YSc₂PtGa₃Ge₂(010) [Amm2, #38], 17.8 Å film / hybrid DFT (HSE06) / work function 3.4 eV
α-V2O5 [Pmmn], (100) surface, 8.8 Å film / r²SCAN+D3(BJ)-ATM (remark: doubtful: the cell isn't fully relaxed) / surface energy 0.9 J/m²
Rb₃FeO₃ [C2/m, #12], O-site N (N_O) (5-fold site), 1 in 12 / mBEEF (remark: doubtful: it includes the strain energy of another functional's geometry) / substitution energy 4.1 eV
La₆Co₂N(110) [C2/m, #12], 3.7 Å film / DFT (r2SCAN) / mean distance to the nearest neighbour 2.311 Å / distance between the film's outermost nuclei 3.149 Å / shortest distance between two atoms 2.203 Å
K2NiF4-type barium orthostannate, Ba-site Rb (Rb_Ba), 1 in 10 / DFT (PBEsol) / substitution energy 4.4 eV
TiNb₂Si₂ [P4/mbm, #127], Si-site Ge (Ge_Si), 1 in 12 / HSEsol / density of states within about 0.4 eV of the Fermi level 0.237 states/eV per atom
Ca3ScCoO6 [R-3c], Sn substituting for Co, 1 in 4 / DFT (r2SCAN) / net spin moment of the cell 6.999 μB / largest spin moment on one atom 2.798 μB
lutetium oxide [R3̄c, #167] / r²SCAN+D3(BJ) / volume 13 Å³ per atom; vs lab value: Lu2O3 (I213): volume 14.02 Å³/atom (diffraction)